Calculated properties

crystal; space group; case; functional; remark; result; observed
monoclinic Li1 O8; C2/m; -1% biaxial strain in the (001) plane; PBE+D3(BJ); -; "longest distance from O to its first shell of neighbours 1.257 Å; strain normal to the (001) plane 0.428 %"; -
rhombohedral C2 Ti1 V1; R-3m; +1% biaxial strain in the (11-20) plane; PET-OMAD-S (machine-learned potential); -; volume 9.4 Å³/atom; -
trigonal ordered Ga0.5Al0.5P; P3m1; -1% uniaxial strain along [11-20]; r2SCAN; without LO-TO splitting; highest zone-center phonon 444 cm-1; -
tetragonal Ru2Sn3; -; -; PBE; -; density of states within about 0.4 eV of the Fermi level 0.131 states/eV per atom; -
tetragonal Hf1 O6 Sr2 Zr1; P4/mmm; -; optB88-vdW; -; calculated smallest direct gap 3.627 eV; -
RuIr2Co; C2/m; -1.6% biaxial strain in the (001) plane; MACE-MPA-0 (machine-learned potential); -; volume 13.3 Å³/atom; -
trigonal ordered MoSe0.5Te1.5; P3m1; -; LAK; doubtful: it includes the strain energy of another functional's geometry; formation energy -0.26 eV/atom; -
hexagonal Al1 B2 Sb3; P-6m2; -; PBE+D3(BJ); -; volume 21.9 Å³/atom; -
NaSn; P4/mmm; -; LDA+SOC; -; "density of states within about 0.2 eV of the Fermi level 0.448 states/eV per atom; mean Fermi velocity 9.585 10⁵ m/s"; -
monoclinic Ba3 Pb3 S16 Ta4; C2/m; -; PBEsol; -; formation energy -1.07 eV/atom; -
orthorhombic Al1 Ga1 Mg1 O4; Imma; -2% biaxial strain in the (001) plane; PBE; -; "lattice constant a 5.715 Å; lattice constant b 5.794 Å; lattice constant c 8.522 Å; density 4.354 g/cm³; mean distance to the nearest neighbour 1.949 Å; shortest distance from Al to its first shell of neighbours 1.931 Å"; -
trigonal Cu3 Li1 Sn2; P-3m1; -; AM05; -; calculated band gap 0.00 eV; -
rhombohedral ordered Ta0.2Nb0.8N; R-3m; -; PET-OMat-S (machine-learned potential); -; bulk modulus 274 GPa; -
cubic Ba2 O6 Ti1 Zr1; Fm-3m; +2% uniaxial strain along [001]; LDA; -; "energy relative to the unstrained cell 4.371 meV/atom; uniaxial stress, positive in tension 5.441 GPa"; -
monoclinic ordered Mg0.375Zn0.625S; Pm; -; r2SCAN; -; mean distance from the S site to its 4 nearest neighbours 2.378 Å; -
trigonal Mo3 S3 Se5 W1; P3m1; +1.5% shear strain between [0001] and [1-100]; r2SCAN; -; hole mass (harmonic mean over directions) 1.048 m_e; -
MgZn2O3; P3m1; +1.5% biaxial strain in the (0001) plane; vdW-DF-cx; -; volume 12.3 Å³/atom; -
hexagonal Co1 Rh1; P-6m2; -; PBEsol; -; "density of states at the Fermi level 1.153 states/eV per atom; mean Fermi velocity 3.562 10⁵ m/s; spin polarisation near the Fermi level -7.07 %; shear modulus (Hill average) 126.3 GPa; Young's modulus (Hill average) 323.1 GPa; elastic constant C11 437.5 GPa"; -
anti-CdCl2-type Cs2O; R-3m; -1.2% biaxial strain in the (0001) plane; PET-MAD-S 1.6 (machine-learned potential); doubtful: it relaxed to a cell whose proportions differ from the given one's by over 8%; "energy relative to the unstrained cell 0.452 meV/atom; mean in-plane stress, positive in tension -0.182 GPa"; -
güggenite (MgCu2O3); -; +1.5% biaxial strain in the (001) plane; PBE; -; density of states within about 0.4 eV of the Fermi level 0.365 states/eV per atom; -
hexagonal As1 Au1 Ca1; P63/mmc; +2% biaxial strain in the (10-10) plane; r2SCAN; -; "energy relative to the unstrained cell 5.667 meV/atom; mean in-plane stress, positive in tension 2.055 GPa"; -
rhombohedral Gd1 Sc1 Te2; R-3m; +1.6% uniaxial strain along [1-100]; PBE; -; "mean Fermi velocity 3.013 10⁵ m/s; largest spin moment on one atom 6.838 μB"; -
orthorhombic Mn2 O5 Sr2; Pbam; +1.5% biaxial strain in the (010) plane; PBEsol; not the ground state; volume 12.7 Å³/atom; unstrained Mn2 O5 Sr2 (Pbam): volume = 12.58 Å³/atom (diffraction)
TiSeTe; -; sheet, +1% uniaxial strain along a shortest lattice vector; PBE; -; "mean distance to the nearest neighbour 2.627 Å; height between the outermost atoms 3.271 Å; shortest distance from Ti to its first shell of neighbours 2.540 Å; longest distance from Ti to its first shell of neighbours 2.811 Å; transverse strain in the plane -0.237 %"; -
tetragonal ordered Hf0.25Zr0.75O2; P-4m2; +2.4% uniaxial strain along [110]; AM05; -; volume 11.2 Å³/atom; -
diamond cubic Si; -; -; LDA; -; volume 19.7 Å³/atom; volume = 20.02 Å³/atom (300 K, diffraction)
trigonal Mg3 S1 Se1 Te1; P3m1; at 0.5 GPa; WC; -; calculated smallest direct gap 1.423 eV; -
rutile GeO2; -; -; rigid-ion Morse (force field); -; bulk modulus 281 GPa; bulk modulus = 259 GPa (tetragonal)
Ca2NiF6; Cmce; -; PBE+U; -; volume 13.2 Å³/atom; -
orthorhombic Ga1 Lu1 O3; Imm2; -; r2SCAN+D3(BJ); -; volume 11.1 Å³/atom; -
monoclinic Ge2 O6 Sn1; C2; +2% biaxial strain in the (010) plane; TPSS; -; electron effective mass 0.43 m_e; -
BaSrTi2O6; P4mm; +2.4% uniaxial strain along [100]; PET-OMAD-S (machine-learned potential); -; volume 12.4 Å³/atom; -